Simulation summary

Formula	Space group	Case	Functional	Result	observed
GaAl5P6	P31m	+0.5% uniaxial strain along [11-20]	GGA-PBEsol	lowest optical phonon at the zone centre (negative if imaginary) 92.26 cm⁻¹; mean electronic relative permittivity 8.737; long-wavelength refractive index (mean over directions) 2.956	-
CaCu2Al	#166	-	LDA	lowest optical phonon at the zone centre (negative if imaginary) 119.9 cm⁻¹	-
Pb3Si13	#160	-	PET-OMat-S (machine-learned potential)	lowest optical phonon at the zone centre (negative if imaginary) 22.73 cm⁻¹	-
hexagonal potassium bismuthide	#194	at 1 GPa	PET-OMAD-S+D3(BJ) (machine-learned potential)	lowest optical phonon at the zone centre (negative if imaginary) 29.43 cm⁻¹	-
HgCd4S5	I-4	-	PET-OMat-S+D3(BJ) (machine-learned potential)	lowest optical phonon at the zone centre (negative if imaginary) 40.60 cm⁻¹	-
magnesium metasilicate	#61	under +1.5% shear between [010] and [001]	GGA-PBEsol	lowest optical phonon at the zone centre (negative if imaginary) 80.90 cm⁻¹; mean electronic relative permittivity 2.923; long-wavelength refractive index (mean over directions) 1.710	unstrained MgSiO3 (Pbca): electronic permittivity 2.76 (along a, 60 K, polarised infrared reflectance); unstrained MgSiO3 (enstatite, Pbca): refractive index 1.659 (at 589 nm, mean index)
InNi2Al	P4/mmm	-	HSE	lowest optical phonon at the zone centre (negative if imaginary) 123.4 cm⁻¹	-
CuAu-type copper indium sulfide	-	-	vdW-DF2	lowest optical phonon at the zone centre (negative if imaginary) 62.81 cm⁻¹	-
AuCo2InSn4	#164	-	MACE-MPA-0 (machine-learned potential)	lowest optical phonon at the zone centre (negative if imaginary) 50.35 cm⁻¹	-
carbon diselenide	#136	at 4 GPa	LDA	lowest optical phonon at the zone centre (negative if imaginary) 41.53 cm⁻¹	-
NaAlSi	#129	(001) plane strained biaxially by -1%	GGA-PBEsol	lowest optical phonon at the zone centre (negative if imaginary) 110.7 cm⁻¹	-
Sc7V2Te2	#44	-	PET-OMat-S (machine-learned potential)	lowest optical phonon at the zone centre (negative if imaginary) 76.01 cm⁻¹	-
ScGaN2	P3m1	at 3 GPa	GGA-PBEsol	lowest optical phonon at the zone centre (negative if imaginary) 146.2 cm⁻¹; mean electronic relative permittivity 6.565; long-wavelength refractive index (mean over directions) 2.562; birefringence (extraordinary less ordinary index) -0.034	-
CuHfF6	R-3	-	MACE-MPA-0 (machine-learned potential)	lowest optical phonon at the zone centre (negative if imaginary) 49.63 cm⁻¹	-
RaCaScBiO6	F-43m	-	GGA-PBEsol	lowest optical phonon at the zone centre (negative if imaginary) -183.9 cm⁻¹; mean electronic relative permittivity 5.032; long-wavelength refractive index (mean over directions) 2.243; birefringence (extraordinary less ordinary index) 0.000	-
Pt4NiAl2Ru3	#38	-	GGA-PBEsol	lowest optical phonon at the zone centre (negative if imaginary) 70.63 cm⁻¹	-